First-principles data

DFT (r2SCAN) run on Ta3Ge4Si2 (C2), (001) facet, 6.7 Å slab finished: theoretical VBM–CBM gap = 0.00 eV
WC run on Ta2VC3 (I4/mmm), (110) facet, 8.7 Å slab (remark: doubtful: the k-mesh, or the interpolation on it, may be too coarse) finished: DOS near EF (about ±0.2 eV) = 0.469 states/eV per atom
r2SCAN+D4 run on InGaSSe (R3m) (remark: doubtful: it includes the strain energy of another functional's geometry) finished: ΔEf = -0.70 eV atom⁻¹
DFT (PBEsol) run on α-PbO2-type germanium dioxide (Pbcn) finished: ΔEf = -1.76 eV atom⁻¹ [measured: GeO2 (phase not stated): formation enthalpy -580 kJ/mol, or -2.004 eV/atom (298 K)]
hybrid DFT (HSE06) run on molybdenum ditelluride (MoTe2), isolated sheet finished: theoretical widest DOS gap near the Fermi level EF = 1.735 eV, theoretical energy separation between the highest filled and lowest empty states = 1.735 eV
DFT (r2SCAN) run on CoIr3 (Pm-3m) finished: transverse acoustic velocity vT in polycrystalline form = 3.239 km s⁻¹, elastic-constant Debye temperature TD = 451.3 K
DFT (PBE) run on sodium bismuth sulfide (NaBiS2) (Fdd2) finished: ΔEf = -0.73 eV atom⁻¹
DFT-LDA run on SnSSe, isolated sheet (remark: doubtful) finished: VBM depth below vacuum = 6.05 eV
DFT (PBEsol) run on TiMoC (P3m1), (11-20) facet, 4.5 Å slab finished: work function φ = 3.60 eV
r2SCAN+D3(BJ) run on rhombohedral antimony selenide (R-3m), isolated sheet, 2-layer-thick film finished: VBM depth below vacuum = 5.34 eV [measured: Sb2Se3 (orthorhombic, Pbnm setting, Pnma): ionisation energy 5.13 eV ((100) face, XPS valence band edge and secondary electron cut-off)]
DFT (PBEsol) run on W6C5 (C2/m) finished: DOS near EF (about ±0.4 eV) = 0.342 states/eV per atom, Voigt–Reuss–Hill shear modulus = 212.5 GPa, isotropic Young's modulus in the Voigt–Reuss–Hill (VRH) scheme = 537.6 GPa, Voigt-Reuss-Hill Poisson ratio ν_VRH = 0.265, isotropic aggregate VP = 6.397 km s⁻¹, transverse acoustic velocity vT in polycrystalline form = 3.617 km s⁻¹
DFT (PBEsol) run on AlGaB2P4 (P-42m) finished: volume per atom = 15.6 Å³ per atom
HSE06@PBE run on alpha-SnSe (Pnma) finished: theoretical minimum vertical band gap = 1.284 eV [measured: smallest direct gap 1.07 eV (orthorhombic (GeS-type, Pnma), single crystal, 20 K, photoreflectance)]
HSE06@PBE run on Ta2O5 (Pmmn) finished: theoretical VBM–CBM gap = 4.10 eV [measured: Ta2O5 (phase not stated): band gap 4.0 eV (approximate)]
DFT (PBE) run on TaTi2Si3C6 (P3m1), N dopant on a C site (site 5 of 6), x_N = 16.7% (remark: doubtful) finished: DOS near EF (about ±0.4 eV) = 0.191 states/eV per atom
DFT (PBEsol) run on Li2TaNbO6 (R3) finished: ε(0) = 40.9